Simulation summary

## MgBeSe2 (space group P3m1, #156)
TASK results
calculated energy gap: 3.69 eV

## ZnAl2S4 (space group Fd-3m)
r²SCAN+rVV10 results
theoretical density: 3.30 g/cm³
E_hull (compound itself excluded from the hull): -39 meV per atom
cohesive energy of the solid: 4.29 eV per atom
lab value: density 3.3 g/cm³ (spinel, experimental density)

## YNiSi2 (space group Cmcm)
r²SCAN results
magnetic moment per atom: 0.00 Bohr magnetons per atom

## trizinc diarsenide (space group I4_1/acd, #142)
r²SCAN+rVV10 results
bulk modulus B: 65 GPa

## ScSiS3 (space group R-3, #148)
r²SCAN results
elastic shear modulus: 17 GPa
Young's modulus: 43 GPa

## beta-PdBi2
r²SCAN+rVV10 results
average volume per atom: 24.6 Å3/atom
lab value: volume 24.46 Å³/atom (diffraction)

## beta-manganous sulfide (space group F-43m, #216), (331) surface plane
r²SCAN+rVV10 results
remark: may be polar
surface energy: 0.92 J m⁻²

## Ba3NiO4 (space group Pmmm, #47)
r²SCAN+U, harmonic results
lowest ω_opt(Γ) (r2SCAN+U, < 0 if imaginary): 70 cm⁻¹
ω_max(Γ) (r2SCAN+U, no LO-TO splitting): 504 cm⁻¹
lowest phonon frequency at cell-doubling wave vectors (r2SCAN+U, negative if imaginary): 39 cm⁻¹
wavenumber of the largest imaginary mode at the r²SCAN+U level (written as negative, 0 if absent): 0 cm⁻¹
highest lattice vibrational frequency from r2SCAN with a Hubbard U correction: 580 cm⁻¹
r²SCAN+U mean phonon frequency ⟨ω⟩: 226 cm⁻¹

## AlSi4C4N (space group Cmc2_1, #36)
MPB, on r²SCAN with the gap of HSE06 results
short-wavelength limit of anomalous group-velocity dispersion in a waveguide: 504 nm

## K6CaCl8 (space group Fm-3m, #225)
DD-RSH-CAM results
calculated energy gap: 9.34 eV

## caesium lead fluoride (space group Amm2, #38)
HSE results
calculated energy gap: 4.38 eV

## Cs2RbCa2Mo2O8(AsO4) (space group C2/c, #15), temperature: 300
HSE results
BTE-predicted c-direction phonon thermal conductivity κph at 300 K in HSE06: 0.74 W m⁻¹ K⁻¹

## silver indium ditelluride (space group Pna2_1, #33), temperature: 300
Boltzmann equation in r²SCAN+rVV10 results
BTE-calculated mean phonon thermal conductivity κph at 300 K using the r²SCAN functional: 1.23 W m⁻¹ K⁻¹
r2SCAN BTE phonon thermal conductivity κph in the direction of poorest heat conduction at 300 K: 1.16 W m⁻¹ K⁻¹
ratio of maximum to minimum directional lattice thermal conductivity at 300 K from the Boltzmann transport equation with the r2SCAN functional: 1.14
mean phonon Γ/ω at 300 K (r2SCAN BTE): 5.30 %
proportion of κL due to wave-like phonon tunnelling at 300 K (Boltzmann equation, r2SCAN): 8.00 %
lab value: AgInTe2 (chalcopyrite, I-42d): thermal conductivity 0.015 W/(cm K)

## Ba3CdTe5 (space group P6_3/m, #176)
r²SCAN+rVV10 results
theoretical density: 5.99 g/cm³
E_hull (compound itself excluded from the hull): 52 meV per atom
cohesive energy of the solid: 3.76 eV per atom

## Ba7Bi8O24 (space group I-4, #82)
r²SCAN results
variation of reflectance R with polarisation at 633 nm: 0 points
average interband ε2 from 800 to 2500 nm: 10.3
average 700–1350 nm optical absorption per particle volume for a small spherical nanoparticle in water: 26.7 μm² per μm³
average 400–700 nm optical absorption per particle volume for a small spherical nanoparticle in water: 10.8 μm² per μm³

## Fe2CoP6 (space group P-1), (001) surface, no spin
r²SCAN results
vacuum work function: 5.28 eV